Simulation summary

(HF)3(NF3) (R3) by DFT-HSE06 -> calculated smallest valence-to-conduction band separation at the same k-point 9.18 eV
orthorhombic potassium copper zirconium sulfide (KCuZrS<sub>3</sub>) (Cmcm, No. 63) by DFT-HSE06 -> calculated smallest valence-to-conduction band separation at the same k-point 1.50 eV [experiment: band gap 1.4 eV (powder, diffuse reflectance)]
orthorhombic AgHgSI (P2<sub>1</sub>2<sub>1</sub>2<sub>1</sub>, No. 19) by DFT-HSE06 -> calculated smallest valence-to-conduction band separation at the same k-point 2.47 eV
rhombohedral BaTeO<sub>3</sub> (R3m, No. 160) by DFT-HSE06 -> calculated smallest valence-to-conduction band separation at the same k-point 2.58 eV, ρ 5.46 g/cm³, formation energy ΔE<sub>cp</sub> relative to the most competing phases 109 meV/atom [experiment: BaTeO3 (P21/m): smallest direct gap 3.8 eV (powder, diffuse reflectance)]
CsAgPdCl6 (F-43m) by DFT-HSE06 -> calculated smallest valence-to-conduction band separation at the same k-point 1.15 eV
trigonal cesium niobium chloride (Cs<sub>3</sub>Nb<sub>2</sub>Cl<sub>15</sub>) (P321, No. 150) by DFT-HSE06 -> calculated smallest valence-to-conduction band separation at the same k-point 2.45 eV
monoclinic silver zirconium bromide (Ag<sub>2</sub>ZrBr<sub>6</sub>) (C2/m, No. 12) by r2SCAN+rVV10 -> calculated smallest valence-to-conduction band separation at the same k-point 2.29 eV
monoclinic LiWO<sub>2</sub>N (Cc, No. 9) by DFT-HSE06 -> calculated smallest valence-to-conduction band separation at the same k-point 3.08 eV